DFT results

LaH2, (111) film, about 10 Å thick, with Br for the outermost H by DFT (PBEsol) -> work function 4.3 eV
hexagonal NbSe₂ [P6₃/mmc, #194], neutral H in an interstitial position, 24-atom supercell, Nb-rich conditions by PBE+D3(BJ) -> formation energy -0.7 eV
MgZn3O4 [P3m1], (11-20) surface, 8.1 Å film by HSE03 -> computed band gap 3.1 eV [experiment: MgZn3O4 (alloy, P63mc): band gap 3.83 eV (film, optical absorption)]
(010)-oriented Sr2PbO4-type SnCd₂O₄ surface, 5.0 Å thick layer by MACE-MPA-0 (machine-learned potential) -> surface energy 0.8 J/m²
orthorhombic NaRb₆Cs₅O₁₂ [Pmm2, #25] by DFT (r2SCAN) (remark: doubtful) -> lattice constant c 21.89 Å
L12 PtFe₃ [Pm3̄m, #221], neutral Fe vacancy (site 1 of 2), 32-atom supercell, Fe-rich conditions by MACE-MPA-0 (machine-learned potential) -> formation energy 1.4 eV
monoclinic GeSSe [P2₁/m, #11], atomically thin sheet, 1L nanosheet by vdW-DF-cx (remark: doubtful: the gap is so narrow that the bands may be crossed or inverted) -> computed smallest direct gap 0.295 eV
(001)-oriented B1 LaAs surface, 9.3 Å thick layer by DFT (PBEsol) (remark: doubtful) -> density of states within about 0.2 eV of the Fermi level 0.054 states/eV per atom